At the PBEsol level, Ta2Cr2AlC3 in P63/mmc ((0001) biaxial strain, ε = -1%) shows a lattice constant a of 2.994 Å, a c-axis length of 22.84 Å, a crystallographic density Dx of 9.904 g/cc, a mean NN distance of 2.138 Å, a shortest C–X distance (X in the first shell) of 1.950 Å and a longest C bond length in the first coordination shell of 2.202 Å.
According to r2SCAN, Hg3Zn4Te7 in R3m (R3m-type order, 43% pairs of dissimilar atoms) has a lattice constant a of 4.458 Å, a c-axis length of 76.75 Å, a crystallographic density Dx of 6.623 g/cc and a mean NN distance of 2.689 Å.
According to r2SCAN, Sc2IrAgAl4 in Amm2 ((010) biaxial strain, ε = -0.5%) has a lattice constant a of 6.770 Å, a cell parameter along the b axis of 4.213 Å, a c-axis length of 9.772 Å, a crystallographic density Dx of 5.933 g/cc, a mean NN distance of 2.596 Å and a shortest Sc–X distance (X in the first shell) of 2.737 Å.
According to HSE06, NaTaO3 in Pnma (at a pressure of 3 GPa) has a lattice constant a of 5.114 Å, a cell parameter along the b axis of 10.39 Å, a c-axis length of 4.693 Å, a crystallographic density Dx of 6.712 g/cc, a mean NN distance of 1.988 Å and an average distance from the Na site to its 4 nearest neighbors of 2.202 Å. Measurements on NaTaO3 (perovskite type, Pnma) at ambient pressure find a density of 7.119 g/cm³ (X-ray cell volume). Measurements on NaTaO3 (perovskite, Pnma) find a = 3.881 Å (pseudocubic one-formula cell, on the paper's own axes).
At the PBEsol level, MnPdNiGa in I-4m2 ((001) biaxial strain, ε = +1%) shows a lattice constant a of 3.853 Å, a c-axis length of 6.992 Å, a crystallographic density Dx of 9.270 g/cc, a mean NN distance of 2.601 Å, a shortest Ga–X distance (X in the first shell) of 2.601 Å and a longest Ga bond length in the first coordination shell of 2.725 Å.
At the HSE06 level, Ge2Bi2Te5 in Cm shows a lattice constant a of 13.72 Å, a cell parameter along the b axis of 6.132 Å, a c-axis length of 9.694 Å, a crystallographic density Dx of 6.719 g/cc, a mean NN distance of 2.840 Å and a conventional unit cell angle β of 133.3 °. Experimentally, Ge2Bi2Te5 (trigonal, P-3m1) has a density of 7.17 g/cm³ (293 K, calculated from lattice parameters).
According to r2SCAN, Nb3VO10 in P1 ((001) biaxial strain, ε = +0.8%) has a lattice constant a of 4.871 Å, a cell parameter along the b axis of 5.560 Å, a c-axis length of 6.706 Å, a crystallographic density Dx of 4.946 g/cc, a mean NN distance of 1.816 Å and a shortest Nb–X distance (X in the first shell) of 1.773 Å.
According to r2SCAN+D3(BJ), Bi2SbGaS6 in R3m (at a pressure of 6 GPa) has a lattice constant a of 3.774 Å, a c-axis length of 51.56 Å, a crystallographic density Dx of 6.282 g/cc, a mean NN distance of 2.618 Å, a shortest Ga–X distance (X in the first shell) of 2.400 Å and a longest Ga bond length in the first coordination shell of 2.664 Å.
According to r2SCAN+D3(BJ), V2ReS6 in Cm has a lattice constant a of 5.428 Å, a cell parameter along the b axis of 9.402 Å, a c-axis length of 6.208 Å, a crystallographic density Dx of 5.264 g/cc, a mean NN distance of 2.337 Å and a conventional unit cell angle β of 106.9 °.
At the r2SCAN level, Ag12In3Sn in P4/mmm shows a lattice constant a of 4.185 Å, a c-axis length of 16.88 Å, a crystallographic density Dx of 9.870 g/cc and a mean NN distance of 2.959 Å.
At the r2SCAN level, PbGeSi in P-3m1 shows a lattice constant a of 3.791 Å, a c-axis length of 12.87 Å, a crystallographic density Dx of 6.385 g/cc, a mean NN distance of 2.506 Å, a shortest Pb–X distance (X in the first shell) of 2.810 Å and a longest Pb bond length in the first coordination shell of 2.810 Å.
At the r2SCAN level, TaNbAu6Zn4 in P4/mmm (at a pressure of 10 GPa) shows a lattice constant a of 2.909 Å, a c-axis length of 43.59 Å, a crystallographic density Dx of 15.46 g/cc, a mean NN distance of 2.718 Å, a shortest Au–X distance (X in the first shell) of 2.688 Å and a longest Au bond length in the first coordination shell of 2.909 Å.
At the HSE06+D3 level, C26H12F2N2O4 in P21/c (at a pressure of 2 GPa) (remark: doubtful: two programs disagree under rVV10) shows a lattice constant a of 15.17 Å and a volumetric strain of -11.30 %. Experiment gives C26H12F2N2O4 (P21/c) a = 16.538, b = 8.393, c = 7.205 Å (single crystal, 295 K, single-crystal X-ray diffraction, on the paper's own axes).
At the r2SCAN level, Ge3Se4 in C2/m shows a lattice constant a of 14.49 Å, a cell parameter along the b axis of 3.755 Å, a c-axis length of 6.595 Å, a crystallographic density Dx of 5.512 g/cc, a mean NN distance of 2.635 Å and a conventional unit cell angle β of 116.3 °.
According to r2SCAN, Co5Ni4 in I4/mmm has a lattice constant a of 7.366 Å, a c-axis length of 3.518 Å, a crystallographic density Dx of 9.213 g/cc and a mean NN distance of 2.448 Å.
According to r2SCAN, In3Al2P3Sb2 in Imm2 (-1% [100] uniaxial strain) has a lattice constant a of 4.201 Å, a cell parameter along the b axis of 4.244 Å, a c-axis length of 30.06 Å, a crystallographic density Dx of 4.554 g/cc, a mean NN distance of 2.547 Å and a shortest Al–X distance (X in the first shell) of 2.427 Å.